{"formula": "Mo2ReS4Se2", "sg": "Cm", "case": "isolated sheet, 1L", "xc": "r2SCAN+D3(BJ)", "work function φ [eV]": 4.11}
{"formula": "Hf2Zr3Se4Te6", "sg": "Cm", "case": "isolated sheet, thickness of 2 layers", "xc": "DFT (r2SCAN)", "average DOS within approximately ±0.2 eV of the Fermi level [states/eV per atom]": 0.143}
{"formula": "Rh2Si (100) surface", "sg": "Pnma", "case": "10.7 Å slab", "xc": "SCAN+rVV10", "remark": "doubtful: it includes the strain energy of another functional's geometry", "surface energy per unit area [J m-2]": 2.75}
{"formula": "SrPd2Si2", "case": "(100)-cut slab, ~8 Å thick, outermost Pd replaced by Cu", "xc": "TM", "computed bandgap [eV]": 0.00}
{"formula": "YSc4", "sg": "I4/m", "case": "(110) surface, 5.2 Å film", "xc": "DFT (LDA)", "work function φ [eV]": 3.11}
{"formula": "WCr2 (10-10) surface", "sg": "P63/mmc", "case": "4.1 Å slab", "xc": "hybrid DFT (HSE06)", "work function φ [eV]": 4.78}
{"formula": "K2NaIrCl6", "sg": "I4/m", "case": "S-on-Cl substitution (S_Cl) (2-fold site), 1 out of 18", "xc": "DFT (r2SCAN)", "net μ_spin per cell [μ_B]": 1, "maximum local spin moment [μ_B]": 0.345}
{"formula": "USbSe", "sg": "P4/nmm", "xc": "DFT (PBEsol)", "net magnetization [Bohr magnetons per atom]": 0.86, "lab value": "saturation moment per atom = 0.56 μB (5 K, spontaneous moment from easy-axis magnetisation)"}
{"formula": "Ca2Pd6Ge3", "sg": "P-62m", "xc": "PET-OMAD-S (machine-learned potential)", "cell volume per atom [Å³/atom]": 17.9}
{"formula": "SrIn5", "sg": "F-43m", "case": "neutral Sr-site vacancy (V_Sr), 24-atom supercell, In-rich conditions", "xc": "DFT (LDA)", "remark": "doubtful: it includes the strain energy of another functional's geometry", "E_form [eV]": 1.31}
{"formula": "Ta3NbCo12", "sg": "Cmmm", "xc": "DFT (PBEsol)", "lattice parameter a [Å]": 7.183, "b-axis length [Å]": 10.15, "c-axis lattice parameter [Å]": 5.072}
{"formula": "In2Al4As3Sb3", "sg": "P3m1", "case": "Te substituting for Sb (site 3 of 3), 1 in 12", "xc": "DFT (r2SCAN)", "lattice parameter a [Å]": 4.291, "c-axis lattice parameter [Å]": 21.13, "doped-site bond distance d_avg, averaged over the 4 nearest neighbours [Å]": 2.824, "volumetric strain based on volume per atom [%]": 0.587}
{"formula": "LaPdCd", "sg": "P31m", "case": "neutral Cd-site vacancy (V_Cd), supercell of 27 atoms", "xc": "optPBE-vdW", "average DOS within approximately ±0.4 eV of the Fermi level [states/eV per atom]": 0.745}
{"formula": "rutile-type CaCl2 (101) surface", "case": "10.4 Å slab", "xc": "hybrid DFT (HSE06)", "ionization energy [eV]": 8.13}
{"formula": "Sc2W2C3", "sg": "C2/m", "xc": "DFT (PBEsol)", "cell volume per atom [Å³/atom]": 12.6}
{"formula": "FeAl6Si2", "sg": "P-62m", "xc": "hybrid DFT (HSE06)", "computed bandgap [eV]": 0.00}
{"formula": "MgLaAg2", "sg": "P63/mmc", "xc": "PET-OMat-S (machine-learned potential)", "VRH shear modulus G [GPa]": 17.32, "Young's modulus (Voigt–Reuss–Hill average) [GPa]": 46.98, "c11 [GPa]": 79.81, "c12 [GPa]": 49.86, "c13 [GPa]": 37.01, "c33 [GPa]": 83.52}
{"formula": "Sc2BiO2 (101) surface", "sg": "I4/mmm", "case": "10.5 Å slab", "xc": "DFT (r2SCAN)", "avg. NN distance r_NN [Å]": 2.247, "distance between the top and bottom atomic planes of the slab [Å]": 9.357, "shortest interatomic contact [Å]": 1.953}
{"formula": "Sr2AgBi (110) surface", "sg": "Fm-3m", "case": "14.0 Å slab", "xc": "hybrid DFT (HSE06)", "work function φ [eV]": 2.96}
{"formula": "Bi2Te3", "sg": "R3m", "case": "isolated sheet, thickness of 3 layers", "xc": "DFT (LDA)", "m_e* [m₀]": 0.07}
{"formula": "Ti6CO2 (001) surface", "sg": "Pnnm", "case": "13.3 Å slab", "xc": "hybrid DFT (HSE06)", "average DOS within approximately ±0.2 eV of the Fermi level [states/eV per atom]": 0.422}
{"formula": "CdZn4SeS3Te", "sg": "C2", "xc": "DFT (LDA)", "m_e* [m₀]": 0.10}
{"formula": "Ta2Nb3V2N7", "sg": "P3m1", "case": "Cl-on-N substitution (Cl_N) (site 4 of 7), x_Cl = 4.76%", "xc": "revTPSS", "computed energy gap between occupied and unoccupied states [eV]": 0.000}
{"formula": "ScHf4Zn5", "sg": "P4/mmm", "case": "(110) surface, 9.2 Å film", "xc": "DFT (r2SCAN)", "work function φ [eV]": 4.20}